First-principles data

[LDA] Zn4GeSi3P8 in P-4: energy of formation = -0.3 eV/atom
[PBE] barium nickel lead silicide BaNi4PbSi2 in P-6m2 (remark: doubtful: it includes the strain energy of another functional's geometry): energy of formation = -0.3 eV/atom
[LDA] barium strontium iridium oxide Ba2SrIrO6 in Fm-3m (remark: not the ground state; doubtful): energy of formation = -2.6 eV/atom
[PBEsol] CsLaTi2Te6 in P-6m2: energy of formation = -0.8 eV/atom
[PBEsol] Si3Ge5 in P-43m: energy of formation = 0.0 eV/atom
[SevenNet-0 (machine-learned potential)] K4TeO5 in P-1: energy of formation = -1.5 eV/atom
[AM05] FePt in Pm-3m (remark: not the ground state; doubtful: it includes the strain energy of another functional's geometry): energy of formation = 0.0 eV/atom; vs experiment: FePt (P4/mmm): formation enthalpy = -45.9 kJ/mol (give or take 0.02)
[PBEsol] TiSiO4 in Cmcm: energy of formation = -2.9 eV/atom
[r2SCAN] tin molybdenum telluride SnMoTe4 in P2/m (remark: doubtful: it includes the strain energy of another functional's geometry): energy of formation = -0.1 eV/atom
[PW91] lanthanum iron aluminum oxide La3FeAl2O9 in P4/mmm (remark: doubtful: it includes the strain energy of another functional's geometry): energy of formation = -3.0 eV/atom
[MACE-MPA-0 (machine-learned potential)] rubidium copper vanadium nitride RbCuVN2 in P-4m2: energy of formation = -0.3 eV/atom
[SevenNet-0 (machine-learned potential)] intermetallic CoNi2 in Fm-3m: energy of formation = 0.5 eV/atom
[PBE] intermetallic InAl2 in P-3m1: energy of formation = 0.2 eV/atom
[r2SCAN] lutetium scandium aluminum oxide LuScAl2O6 in R3: energy of formation = -3.6 eV/atom
[PBEsol] CsAlSiO4 in Pnc2: energy of formation = -2.8 eV/atom
[PBEsol] calcium lead titanium oxide CaPbTi2O6 in P4mm: energy of formation = -2.8 eV/atom